Calculated properties

YGe2SbTe5 (P3m1, trigonal), under an applied pressure of 2 GPa | rev-vdW-DF2 | dilatation ΔV/V -4.232 %
HfOs (Pm-3m, cubic) | DFT (PBE) | near-Fermi-level density of states (DOS, window half-width ≈ 0.2 eV) 0.138 states/eV per atom | polycrystalline shear modulus in the Voigt-Reuss-Hill approximation 119.5 GPa | polycrystalline Young's modulus (Hill) 305.2 GPa | elastic tensor component C11 411.6 GPa | elastic tensor component C12 136.3 GPa | elastic tensor component C44 108.7 GPa
MgZn7Se8 (Pm, monoclinic) | DFT (PBE) | CBM effective mass 0.11 mₑ
PZT 50/50 (P4mm, tetragonal) | rSCAN (remark: doubtful: it includes the strain energy of another functional's geometry) | relative energy vs. the P4/mmm polymorph -50.99 meV per atom
BaCaTi2O6 (P4/mmm, tetragonal), uniaxial strain ε = +1% along [001] | PET-OMAD-S (machine-learned potential) | average volume per atom 12.0 Å³/atom
B2 CoFe (Pm-3m), -3.6% biaxial strain in the (001) plane | DFT (PBE) | total magnetic moment per atom 2.23 μB/atom; vs measured: unstrained Fe0.5Co0.5 (Pm-3m): saturation moment per atom = 2.42 μB (magnetization)
YGa3 (Pm-3m) | r2SCAN meta-GGA | ν (Hill average) 0.263 | polycrystalline longitudinal elastic wave velocity v_l 4.523 km s⁻¹ | S-wave velocity of the polycrystalline material 2.566 km s⁻¹ | Debye temperature from elastic wave velocities 317.4 K
WReS2Te2 (P-6m2, hexagonal) | DFT-LDA | near-Fermi-level density of states (DOS, window half-width ≈ 0.2 eV) 0.352 states/eV per atom
InTaS2Se2, sheet | DFT (PBE) | formation energy -0.63 eV atom⁻¹
Al2PAs (Ima2) | RPBE | computed energy band gap 1.41 eV
HfZr4N5 (R-3m), +2% biaxial strain in the (0001) plane | DFT-LDA | near-Fermi-level density of states (DOS, window half-width ≈ 0.2 eV) 0.337 states/eV per atom
CuAu-type PtNi | SevenNet-l3i5 (machine-learned potential) | average volume per atom 13.4 Å³/atom
PtCoNi2Si4 (Pm, monoclinic) | DFT (PBEsol) | average Co-site bond length (10 nearest neighbors) 2.455 Å
wurtzite aluminum nitride, +1.5% (0001) biaxial strain | HSE03 | computed energy band gap 4.97 eV; vs measured: unstrained AlN (hexagonal, P63mc): band gap = 6.0 eV
Ag2Pb2Fe3O6 (C2/m) | PBE+U | maximum atom-resolved spin moment 3.590 μ_B
InGaBi2 (R3m, rhombohedral), -1.6% (0001) biaxial strain | DFT-LDA | out-of-plane strain ε_⊥ for the (0001) orientation 1.173 %